Simulation summary

[r2SCAN meta-GGA] SnGe2Si5 (space group P3m1), -0.8% biaxial strain in the (0001) plane: near-Fermi-level density of states (DOS, window half-width ≈ 0.2 eV) = 0.105 states/eV per atom, ΔE vs. the undeformed cell = 1.811 meV atom⁻¹, average in-plane stress (σxx + σyy)/2 (tensile > 0) = -1.531 GPa
[LAK] Sn2SSeTe2 (space group P3m1): near-Fermi-level density of states (DOS, window half-width ≈ 0.2 eV) = 0.489 states/eV per atom
[DFT (PBEsol)] MnCoNiAl (space group P4mm, no. 99), +0.75% shear deformation between [110] and [001]: near-Fermi-level density of states (DOS, window half-width ≈ 0.2 eV) = 0.510 states/eV per atom, spin polarisation in the vicinity of the Fermi level = 35.01 %, largest on-site spin moment = 3.027 Bohr magnetons, ΔE vs. the undeformed cell = 0.260 meV atom⁻¹, τ = 1.021 GPa
[DFT (PBEsol)] VSeTe, 2D sheet: near-Fermi-level density of states (DOS, window half-width ≈ 0.2 eV) = 0.604 states/eV per atom, spin polarisation in the vicinity of the Fermi level = -45.94 %, largest on-site spin moment = 0.788 Bohr magnetons
[DFT (PBEsol)] Nb₂CN (space group P3m1, no. 156), uniaxial [11̄00] strain of +1.2%: near-Fermi-level density of states (DOS, window half-width ≈ 0.2 eV) = 0.689 states/eV per atom, average electron speed at the Fermi level = 3.694 10⁵ m/s, ΔE vs. the undeformed cell = 0.280 meV atom⁻¹, uniaxial stress (tension positive) = 0.604 GPa
[DFT (PBEsol)] B2 iron monoaluminide, -1% (001) biaxial strain: near-Fermi-level density of states (DOS, window half-width ≈ 0.2 eV) = 1.113 states/eV per atom, average electron speed at the Fermi level = 3.043 10⁵ m/s, spin polarisation in the vicinity of the Fermi level = -76.05 %, largest on-site spin moment = 0.753 Bohr magnetons [experiment: unstrained FeAl (Pm-3m): ordered moment 0 μB (for Fe)]
[r2SCAN meta-GGA] Co4HfZrSi4 (space group Cmmm), +6.75% shear strain between [001] and [100]: near-Fermi-level density of states (DOS, window half-width ≈ 0.2 eV) = 0.455 states/eV per atom
[DFT (PBEsol)] PbSnO₂S (space group I4mm, no. 107): near-Fermi-level density of states (DOS, window half-width ≈ 0.2 eV) = 0.345 states/eV per atom
[DFT (PBE)] BaSrZnAs2 (space group P3m1) (remark: doubtful): near-Fermi-level density of states (DOS, window half-width ≈ 0.2 eV) = 0.144 states/eV per atom
[vdW-DF-C09] Fe₅Co₄Pd (space group P4/mmm, no. 123), -1% (001) biaxial strain (remark: doubtful: the k-mesh, or the interpolation on it, may be too coarse): near-Fermi-level density of states (DOS, window half-width ≈ 0.2 eV) = 0.728 states/eV per atom, spin polarisation in the vicinity of the Fermi level = -56.50 %
[DFT-LDA] MoIr (space group P6̄m2, no. 187): near-Fermi-level density of states (DOS, window half-width ≈ 0.2 eV) = 0.760 states/eV per atom, average electron speed at the Fermi level = 5.904 10⁵ m/s
[AM05] Mn₂Fe₂PdNi₃ (space group Pmmm, no. 47), uniaxial [010] strain of -1.5%: near-Fermi-level density of states (DOS, window half-width ≈ 0.2 eV) = 1.120 states/eV per atom, spin polarisation in the vicinity of the Fermi level = -41.82 %, largest on-site spin moment = 3.202 Bohr magnetons
[DFT (PBEsol)] cubic chromium nitride (remark: not the ground state): near-Fermi-level density of states (DOS, window half-width ≈ 0.2 eV) = 1.182 states/eV per atom, average electron speed at the Fermi level = 2.471 10⁵ m/s, spin polarisation in the vicinity of the Fermi level = 58.54 %, largest on-site spin moment = 1.657 Bohr magnetons, Voigt–Reuss–Hill shear modulus = 90.51 GPa, polycrystalline Young's modulus (Hill) = 237.2 GPa [experiment: ordered moment 2.4 μB (for Cr, in the orthorhombic phase below the Néel point, by neutron diffraction), Young's modulus 400 GPa (B1-NaCl)]
[PW91] FeS, sheet, on the lattice of FeSe (remark: doubtful): near-Fermi-level density of states (DOS, window half-width ≈ 0.2 eV) = 0.485 states/eV per atom
[DFT (PBEsol)] TiZrPTe₂, 2D sheet, uniaxial ΔL/L0 = +1.2% along the in-plane direction orthogonal to a shortest lattice vector: near-Fermi-level density of states (DOS, window half-width ≈ 0.2 eV) = 0.459 states/eV per atom, ΔE vs. the undeformed cell = 0.900 meV atom⁻¹, in-plane uniaxial stress (+ tensile, − compressive) = 1.326 N/m
[DFT (PBE)] Ba₂SbI (space group P4/mmm, no. 123), +2.4% (001) biaxial strain (remark: doubtful): near-Fermi-level density of states (DOS, window half-width ≈ 0.2 eV) = 0.123 states/eV per atom
[r2SCAN meta-GGA] GaAl₂ (space group P3̄m1, no. 164), uniaxial [0001] strain of +1.5%: near-Fermi-level density of states (DOS, window half-width ≈ 0.2 eV) = 0.357 states/eV per atom, average electron speed at the Fermi level = 15.01 10⁵ m/s, ΔE vs. the undeformed cell = 1.607 meV atom⁻¹, uniaxial stress (tension positive) = 2.070 GPa
[rev-vdW-DF2] CuCdPb₂O₄ (space group P4mm, no. 99): near-Fermi-level density of states (DOS, window half-width ≈ 0.2 eV) = 0.252 states/eV per atom
[PBEsol+SOC] bct tin (space group I4/mmm, no. 139): near-Fermi-level density of states (DOS, window half-width ≈ 0.2 eV) = 0.515 states/eV per atom, average electron speed at the Fermi level = 15.31 10⁵ m/s
[DFT (PBE)] ordered Zr₀.₅Ti₀.₅Si (space group Pmn2₁, no. 31): near-Fermi-level density of states (DOS, window half-width ≈ 0.2 eV) = 0.309 states/eV per atom
[r2SCAN+rVV10] NiFe (space group P6̄m2, no. 187): near-Fermi-level density of states (DOS, window half-width ≈ 0.2 eV) = 0.685 states/eV per atom, average electron speed at the Fermi level = 4.001 10⁵ m/s, spin polarisation in the vicinity of the Fermi level = -62.22 %, largest on-site spin moment = 2.729 Bohr magnetons [experiment: Fe0.5Ni0.5 (alloy, Fm-3m): ordered moment 2.6 μB (for Fe, neutron diffraction and magnetometry)]
[DFT (PBEsol)] HfAu₂ (space group I4/mmm, no. 139): near-Fermi-level density of states (DOS, window half-width ≈ 0.2 eV) = 0.478 states/eV per atom, average electron speed at the Fermi level = 3.095 10⁵ m/s, Drude plasma energy ħω_p averaged over directions = 2.956 eV, ωp (basal plane) = 3.113 eV, intraband plasma frequency ωp (E ∥ c) = 2.615 eV, ρ0λ averaged over transport directions = 22.32 10⁻¹⁶ Ω m²
[MS2] ThCu₂H₂ (space group P6/mmm, no. 191): near-Fermi-level density of states (DOS, window half-width ≈ 0.2 eV) = 0.471 states/eV per atom
[AM05] Sb₂RuFeO₆ (space group Pmm2, no. 25) (remark: doubtful): near-Fermi-level density of states (DOS, window half-width ≈ 0.2 eV) = 0.545 states/eV per atom, spin polarisation in the vicinity of the Fermi level = -17.41 %, largest on-site spin moment = 3.520 Bohr magnetons
[DFT-LDA] Zr₂CB (space group P4/mmm, no. 123): near-Fermi-level density of states (DOS, window half-width ≈ 0.2 eV) = 0.353 states/eV per atom, average electron speed at the Fermi level = 6.833 10⁵ m/s
[revPBE] Fe₅Pt₃Ni₂ (space group P4/mmm, no. 123), (100) biaxial strain, ε∥ = -4.5%, ε⊥ = 0: near-Fermi-level density of states (DOS, window half-width ≈ 0.2 eV) = 0.715 states/eV per atom, spin polarisation in the vicinity of the Fermi level = -46.65 %, largest on-site spin moment = 2.737 Bohr magnetons
[DFT (PBEsol)] AuBi3 (space group P4/mmm): near-Fermi-level density of states (DOS, window half-width ≈ 0.2 eV) = 0.473 states/eV per atom, average electron speed at the Fermi level = 10.82 10⁵ m/s
[DFT (PBEsol)] T′-lanthanum cuprate, uniaxial [110] strain of +1.2% (remark: doubtful): near-Fermi-level density of states (DOS, window half-width ≈ 0.2 eV) = 0.126 states/eV per atom, uniaxial stress (tension positive) = 3.018 GPa
[DFT (PBE)] MoSiC₂ (space group P3m1, no. 156), +0.75% (0001) biaxial strain: near-Fermi-level density of states (DOS, window half-width ≈ 0.2 eV) = 0.452 states/eV per atom, ΔE vs. the undeformed cell = 1.497 meV atom⁻¹, average in-plane stress (σxx + σyy)/2 (tensile > 0) = 2.806 GPa
[rVV10] Sc3RuIr2P3 (space group Amm2), +2% biaxial strain in the (010) plane: near-Fermi-level density of states (DOS, window half-width ≈ 0.2 eV) = 0.511 states/eV per atom
[DFT-LDA] Ni₄Al₃Pt (space group Im3̄m, no. 229): near-Fermi-level density of states (DOS, window half-width ≈ 0.2 eV) = 0.507 states/eV per atom
[DFT (PBEsol)] WAl (space group Cmmm, no. 65): near-Fermi-level density of states (DOS, window half-width ≈ 0.2 eV) = 0.469 states/eV per atom, average electron speed at the Fermi level = 7.098 10⁵ m/s